SrTaAsO6 (space group No. 149) by LDA (remark: doubtful: it includes the strain energy of another functional's geometry) => formation energy -2.7 eV atom⁻¹
V8Ag (space group I4/mmm) by PET-MAD-S 1.6 (machine-learned potential) => lowest zone-center optical phonon frequency (negative if imaginary) 113.8 cm-1
LaNiSn2 (space group No. 63), +0.8% biaxial strain in the (001) plane by r²SCAN => density of states within about 0.2 eV of the Fermi energy 0.446 states/eV per atom, ΔE vs. the undeformed cell 1.253 meV per atom, mean in-plane stress σ∥ (positive = tensile) 1.107 GPa
η-manganese(II) nitride, spins ferromagnetic by AM05 (remark: doubtful: the result may owe much to the strain of another method's geometry) => largest local magnetic moment (spin contribution) 2.947 μB; vs measured: Mn3N2 (I4/mmm): ordered moment 3.4 μB (for Mn, 11 K, neutron powder diffraction)
C24H15F6O8SbS8 (space group No. 2) by r²SCAN+rVV10 => volume per atom 11 A^3/atom
C16H8Se3 (space group No. 19) by r²SCAN+rVV10 => volume per atom 12 A^3/atom
Na2ScCrSe4 (space group No. 10), spins parallel by v2-sregTM => magnetic moment 0.4 μ_B/atom
PdCu4In3 (space group P3m1) by PET-OMat-S (machine-learned potential) => B0 77 GPa
VMo3SSe7 (space group No. 156) by LDA => magnetic moment 0.1 μ_B/atom
RbScS2 (space group No. 194) by revM06 => calculated min. direct gap 5.067 eV
WAu4 (space group No. 139) by r²SCAN => mass density 18.98 g/cm^3, mean nearest-neighbour distance 2.840 angstrom, a 2.850 angstrom, unit-cell parameter c 20.94 angstrom, mean distance d_avg of the 12 nearest atoms from the W site 2.839 angstrom
CoRh4 (space group No. 87), on the lattice of IrRh4 by BLYP => magnetic moment 0.6 μ_B/atom
Pb3MgS4 (space group No. 65) by MACE-MPA-0 (machine-learned potential) => VRH shear modulus G 25.19 GPa, Hill-averaged Young's modulus 65.32 GPa, Poisson's ratio (Voigt–Reuss–Hill average) 0.296, isotropic aggregate VP 3.682 km/s, isotropic aggregate VS 1.980 km/s, ΘD (elastic) 225.1 K
Ti2GaC (space group No. 160) by HSE => density of states within about 0.2 eV of the Fermi energy 0.224 states/eV per atom, Fermi-surface average of vF 5.951 10⁵ m/s
WMo3Se8 (space group No. 187), -3% biaxial strain in the (0001) plane, other dimensions held by GFN1-xTB (tight binding) (remark: doubtful: it relaxed to a cell whose proportions differ from the given one's by over 8%) => directionally averaged hole effective mass (harmonic mean) 1.102 m0, ΔE vs. the undeformed cell 19.54 meV per atom, mean in-plane stress σ∥ (positive = tensile) -5.595 GPa
Pb3Cl4Br2 (space group No. 164) by rev-vdW-DF2 => volume per atom 30 A^3/atom
PuGa2 (space group No. 191) by r²SCAN => magnetic moment 1.9 μ_B/atom
Nb8Si (space group No. 139) by mBEEF => formation energy -0.1 eV atom⁻¹
AgAuSn (space group No. 216) by vdW-DF3-opt1 => B0 86 GPa
LaBiCu2O4 (space group No. 164), on the lattice of LaYCu2O4 by HSE => B0 137 GPa
Cu3BiS4 (space group P-43m) by r²SCAN => density of states within about 0.2 eV of the Fermi energy 0.590 states/eV per atom
digallium pentatelluride (space group No. 36) by r²SCAN+D3(BJ) (remark: doubtful) => directionally averaged hole effective mass (harmonic mean) 0.495 m0
KInF3 (space group No. 146) by r²SCAN (remark: doubtful) => directionally averaged hole effective mass (harmonic mean) 2.197 m0
LaPdIn2Si (space group No. 107), +5.4% shear strain between [001] and [100] by PET-OMat-S (machine-learned potential) => ΔE vs. the undeformed cell 8.437 meV per atom, shear stress σs 2.243 GPa